Simulation summary

According to r2SCAN+rVV10, Hg2Ge2Sb3P [C2] has a V/N of 28.5 Å^3/atom.
According to r2SCAN+rVV10, 1T-NiTe2 has a V/N of 22.6 Å^3/atom. As measured, NiTe2 (P-3m1) has a volume of 22.94 Å³/atom (diffraction).
At the RPBE level, a Pd5Se4(10-2) slab [P21/c] shows a DFT-RPBE adsorption energy E_ads of O of 1.83 eV, a DFT-RPBE adsorption energy E_ads of C of 3.67 eV and a RPBE adsorption energy difference E_ads(C) − E_ads(O) of 1.839 eV.
At the r2SCAN meta-GGA level, a π-phase Al9FeMg3Si5(10-10) slab (treated as non-magnetic) shows a γ_surf of 1.00 J m⁻².
At the HSE06 hybrid DFT level, TaLaON2 [Fmmm] shows a calculated smallest valence-to-conduction band separation at the same k-point of 1.68 eV, a volumetric mass density of 9.28 g/cm³ and an E_hull (compound itself excluded from the hull) of 51 meV per atom. When TaLaON2 (alloy, Imma) is measured, the band gap is 2.0 eV (optical measurement).
At the r2SCAN+rVV10 level, Ni2BaSb2 [C2/m] shows a bulk modulus of 58 GPa.
According to r2SCAN meta-GGA, a Ga2TiMg(111) slab [P4/mmm] (remark: on (111), next to Ti) has a CH4 dissociation barrier starting from the gas-phase molecule at the r2SCAN level of 1.002 eV and a CH4 dissociation TS energy (r2SCAN) of 1.00 eV.
At the revTPSS level, interstitial Co in Hf2AlN MAX phase [P63/mmc] shows an interstitial cobalt binding energy of -0.32 eV, a volume change on inserting one Co atom of 5.4 Å³ and a change in total cell magnetisation on addition of one cobalt atom of 0.00 μ_B.
At the MS2 level, Ga2Mg3Ba [C2/m] shows a ΔHf of -0.28 eV atom⁻¹.
According to r2SCAN+rVV10, C2H2N6 [P21/c] has a bulk modulus of 11 GPa.
At the the study of adsorption in HSE06 (starting from r2SCAN's structures) level, a gamma-MoC(10-10) slab [P-6m2] shows an E_ads of CO (HSE06) of -2.453 eV.
At the r2SCAN+rVV10 level, eta2-AlCu [C2/m] shows a volumetric mass density of 5.53 g/cm³, an E_hull (compound itself excluded from the hull) of -15 meV per atom, a cohesive energy (E_coh) of 4.17 eV atom⁻¹ and a density of states at the Fermi energy of 0.19 per eV per atom. Measurements on it find a density of 5.31 g/cm³ (η).
At the r2SCAN+rVV10 level, brannerite-type MgV2O6 [C2/m] shows a net spin moment of 0.00 μB per atom.
According to DFT (PBEsol), Hf6Ni8Be15 [Fm-3m] has a V/N of 11.1 Å^3/atom.
At the HSE06 with spin-orbit coupling where it matters, averaged at 300 K, over all directions level, GaBiTe [Pnma] shows an average effective mass of holes with the HSE06 hybrid functional of 0.28 m0.
At the r2SCAN meta-GGA level, beta1-ZnPd shows a ΔHf of -0.60 eV atom⁻¹.